DFT results

MgHfO3 (Cmcm)
functional: HSE06 hybrid DFT
density ρ: 7.509 g/cm3
nearest-neighbor distance averaged over all atoms: 2.061 Å
a-axis lattice constant: 3.030 Å
unit-cell edge length b: 9.719 Å
length of lattice vector c: 7.535 Å
mean bond length between the Mg site and its 8 nearest neighbours: 2.356 Å

Ta4Nb (P-1)
functional: r2SCAN meta-GGA
a-axis lattice constant: 3.306 Å
unit-cell edge length b: 5.474 Å
length of lattice vector c: 5.487 Å
density ρ: 15.01 g/cm3
nearest-neighbor distance averaged over all atoms: 2.840 Å
average nearest-neighbor distance around Nb (CN = 8): 2.842 Å

CdGa2HfO6 (P-3m1)
functional: SevenNet-l3i5+D3(BJ) (machine-learned potential)
bulk modulus B0: 165 GPa

Ni-Ag compound Ni₂Ag₃ (R3̄m, #166)
functional: rVV10
remark: doubtful
maximum atom-resolved spin moment: 0.226 μ_B

Rh-Ni-Cu-Al compound RhNiCuAl₃ (Amm2, #38)
functional: HSEsol
calculated bandgap energy: 0.00 eV

Nb-Rh-Cu compound NbRhCu (I4mm, #107)
functional: AM05
remark: doubtful: it includes the strain energy of another functional's geometry
ΔHf: -0.22 eV/atom

hexagonal BaBr₂, [11̄00] axis strained uniaxially by +3%
functional: PET-OMat-S+D3(BJ) (machine-learned potential)
V/N: 34.2 A^3/atom
experiment: unstrained BaBr2 (Pnma): volume = 33.90 Å³/atom (diffraction)

purple plague (AuAl₂) (Fm3̄m, #225), under biaxial strain of -1.5% in the (111) plane, other dimensions fixed
functional: GGA-PBEsol
calculated bandgap energy: 0.00 eV
experiment: unstrained AuAl2 (Fm-3m): band gap = 0 eV (a metal, no gap)

ZrCu₅P (zirconium copper phosphide) (P4/mmm, #123)
functional: GGA-PBEsol
DOS within ~0.2 eV of EF: 0.674 states/eV per atom

Tl₂Ga₃P₃S₃ (Pm, #6)
functional: PBEsol+D3
average electron effective mass: 0.10 m_e

Zr-In-Ga compound Zr₆InGa (Pm3̄, #200)
functional: r2SCAN meta-GGA
DOS within ~0.2 eV of EF: 1.057 states/eV per atom

SnPtS₂Se₂ (P3m1, #156)
functional: QSGW
calculated bandgap energy: 1.22 eV

Rb₂ThAu₂Te₄ (rubidium thorium gold telluride) (C2/m, #12)
functional: GGA-PBEsol
lowest ω_opt(Γ) (< 0 if imaginary): 16.66 cm⁻¹

CsCdSbCl₆ (P312, #149)
functional: r2SCAN+D3(BJ)-ATM
remark: without LO-TO splitting
top zone-centre optical mode: 251 cm⁻¹

Pd7Cd (Fm-3m), +2.4% uniaxial strain along [110]
functional: GFN1-xTB (tight binding)
lowest ω_opt(Γ) (< 0 if imaginary): 60.51 cm⁻¹

CaCu₂Te₂ (calcium copper telluride) (P3̄m1, #164)
functional: BEEF-vdW
remark: doubtful
average electron effective mass: 0.20 m_e

Pb₃CdTe₄ (lead cadmium telluride) (Pmmm, #47), (001) in-plane biaxial strain of +2%
functional: GFN1-xTB (tight binding)
energy relative to the unstrained structure: 11.21 meV/atom
⟨σ∥⟩ (tension positive): 2.889 GPa

Ba₂AlNbO₆ (barium aluminum niobium oxide) (Fm3̄m, #225), [111] axis strained uniaxially by -2.4%
functional: GGA-PBEsol
static dielectric constant κ: 24.6

Ba₂IrZnN (barium iridium zinc nitride) (P4/mmm, #123)
functional: HISS+SOC
V/N: 25.3 A^3/atom

CsCl-type LaZn (Pm-3m)
functional: PBEsol+SOC
calculated bandgap energy: 0.00 eV
experiment: band gap = 0 eV (B2, a metal, no gap)

Ge₇Si₃ (Imm2, #44)
functional: r2SCAN meta-GGA
harmonic average of the effective mass of holes over crystal directions: 0.125 m_e

Ga₅Al₃Sb₄As₄ (Amm2, #38), [100] axis strained uniaxially by -1.5%
functional: r2SCAN meta-GGA
a-axis lattice constant: 4.119 Å
unit-cell edge length b: 16.73 Å
length of lattice vector c: 11.91 Å
density ρ: 4.924 g/cm3
nearest-neighbor distance averaged over all atoms: 2.520 Å
min. Sb–1NN distance: 2.606 Å

Hf2Se3Te (Cm), at 4 GPa
functional: rev-vdW-DF2
V/N: 24.2 A^3/atom

MgAlB₄ (magnesium aluminum boride) (P6/mmm, #191), 1/1 superlattice
functional: optB88-vdW
DOS within ~0.4 eV of EF: 0.108 states/eV per atom

MoS3 (Imma), +2% biaxial strain in the (001) plane, other dimensions held
functional: r2SCAN meta-GGA
lowest ω_opt(Γ) (< 0 if imaginary): -160.3 cm⁻¹

CdMg₄S₄Se (I4̄m2, #119)
functional: r2SCAN+D4
lowest ω_opt(Γ) (< 0 if imaginary): 53.14 cm⁻¹
one-third of the trace of the high-frequency dielectric tensor: 4.157
orientationally averaged refractive index in the long-wavelength limit: 2.039
extraordinary minus ordinary refractive index: -0.006

FeAs₂O (Pmc2₁, #26), [100] axis strained uniaxially by -3.6%
functional: HSE06+D3(BJ)
magnetization M: 0.00 μB/atom

Pd-Al compound PdAl₂ (Fm3̄m, #225), under biaxial strain of +3.6% in the (001) plane, other dimensions fixed
functional: HSE06 hybrid DFT
DOS within ~0.2 eV of EF: 0.345 states/eV per atom
mean carrier speed at the Fermi energy: 12.08 10⁵ m/s
energy relative to the unstrained structure: 32.48 meV/atom
⟨σ∥⟩ (tension positive): 7.801 GPa

Cd4SSe2Te (R3m)
functional: PET-OMAD-S (machine-learned potential)
ΔHf: -0.42 eV/atom

Nb-W-Ru-Ni compound NbWRuNi (P1̄, #2)
functional: GGA-PBEsol
DOS within ~0.4 eV of EF: 0.748 states/eV per atom
ω_max(Γ) of the simulation cell: 257.3 cm⁻¹

Nb-W-Al compound NbWAl (Imma, #74)
functional: r2SCAN meta-GGA
lowest ω_opt(Γ) (< 0 if imaginary): 82.80 cm⁻¹

Cd₃ZnO₄ (cadmium zinc oxide) (P4̄3m, #215), (110) in-plane biaxial strain of +0.5%
functional: GGA-PBEsol
energy relative to the unstrained structure: 0.289 meV/atom
⟨σ∥⟩ (tension positive): 0.631 GPa